DFT results

Ta49As6Se17 (space group Pmm2, #25) was studied in r2SCAN+rVV10, where its heat of formation equals -0.47 eV atom⁻¹. Within r2SCAN+U+rVV10, the (010) surface of CuTcO4 (space group Cmcm) is found to have an E_vac − E_VBM of 6.42 eV. Hg2Ag2Pd5Y (010) (space group Cmmm, #65) was studied in r²SCAN, where its surface energy σ equals 0.49 J m-2. Ba16OSe15 (space group Im-3m, #229) was studied in HSE, where its total magnetic moment per atom equals 0.00 μB/atom. Zn12Y (space group I4/mmm, #139) was studied in r²SCAN, where its average volume per atom equals 15.1 Å³ per atom. When Zn12Y (I4/mmm) is measured, the volume is 15.73 Å³/atom (diffraction). Within r²SCAN, PdSn2 (space group Cmce) is found to have an average volume per atom of 21.8 Å³ per atom. As measured, PdSn2 (I41/acd) has a volume of 21.37 Å³/atom (diffraction). BiCa4Sr12As3Te10 (space group Pm, #6) was studied in r2SCAN+rVV10, where its mass per unit volume equals 4.56 g cm⁻³, its energy relative to the most stable decomposition products equals 13 meV per atom and its crystal binding energy relative to isolated atoms equals 4.09 eV atom⁻¹. CdGeAs2 (space group Pna21, #33) was studied in r²SCAN, where its heat of formation equals -0.14 eV atom⁻¹. Experimentally, CdGeAs2 (I-42d) has a formation enthalpy of -0.168 eV/atom. Within r2SCAN+rVV10, ZnCa2N2 (space group I4/mmm, #139) is found to have a bulk elastic modulus of 91 GPa. Within r²SCAN, TaZr5C6 (space group C2/m, #12) is found to have a G-modulus of 190 GPa and an elastic modulus of 454 GPa. Within r²SCAN, the (001) surface of Ca3Ga2Te2O12 (space group I41/acd) is found to have a surface energy σ of 1.18 J m-2. Within r2SCAN+rVV10, iodargyrite (AgI) is found to have a G-modulus of 4 GPa and an elastic modulus of 11 GPa. Experiment gives it a shear modulus of 4.4 GPa (β) and a Young's modulus of 12 GPa (β). Fe2Mn2BAs2 (space group I4/m, #87) was studied in r²SCAN, where its mass per unit volume equals 7.19 g cm⁻³, its energy relative to the most stable decomposition products equals 138 meV per atom, its crystal binding energy relative to isolated atoms equals 4.18 eV atom⁻¹ and its electronic DOS g(EF) equals 0.35 per eV per atom. InZnAsTe (space group R3m, #160) was studied in r2SCAN+rVV10, where its total magnetic moment per atom equals 0.00 μB/atom. Nb2TaBa2TlO10 (space group Cmcm, #63) was studied in r²SCAN, where its mass per unit volume equals 6.59 g cm⁻³, its energy relative to the most stable decomposition products equals 74 meV per atom and its crystal binding energy relative to isolated atoms equals 6.35 eV atom⁻¹. TcLiO4 (space group Cmcm, #63) was studied in r²SCAN, where its area-averaged γ of the equilibrium crystal shape (ECS) equals 0.22 J m-2, its area fraction of the dominant facet family in the Wulff shape equals 40 %, its particle flatness (Wulff model) equals 1.55, its elongation of the crystal's equilibrium form equals 1.12, its sphericity of the Wulff shape equals 0.89 and its energy of formation for a particle 5 nanometres in size equals -1.762 eV atom⁻¹. Within r²SCAN, V5O4 (20-3) (space group C2/m, #12) is found to have a surface energy σ of 1.57 J m-2. Within r2SCAN+rVV10, against HSE06's band edges, the Zr(Ta) defect in Ta3O7Br (space group Cmcm, #63) is found to have an acceptor transition level of the dopant relative to the valence-band maximum of 0.68 eV and a deepest defect level measured from the nearest band edge of 0.68 eV. Within r2SCAN+rVV10, K3Al2F9 (space group P63/m) is found to have a mass per unit volume of 2.09 g cm⁻³ and a crystal binding energy relative to isolated atoms of 4.83 eV atom⁻¹. Within r²SCAN, the V(Se)^{0} defect in AlCa2LiAs2Se (space group P2/m, #10) is found to have a total magnetic moment change ΔM upon vacancy formation of 0.00 μ_B. Sr2IrO4 (space group I41/acd) was studied in r²SCAN, where its heat of formation equals -2.19 eV atom⁻¹. Within r2SCANh, Cu16ReB15S32 (space group P-4) is found to have a computed bandgap energy of 1.52 eV. PbGe24Si11O72 (space group P1) was studied in r²SCAN, where its average volume per atom equals 15.2 Å³ per atom. Ba2CaWO6 (space group Fm-3m) was studied in r²SCAN, where its total magnetic moment per atom equals 0.00 μB/atom.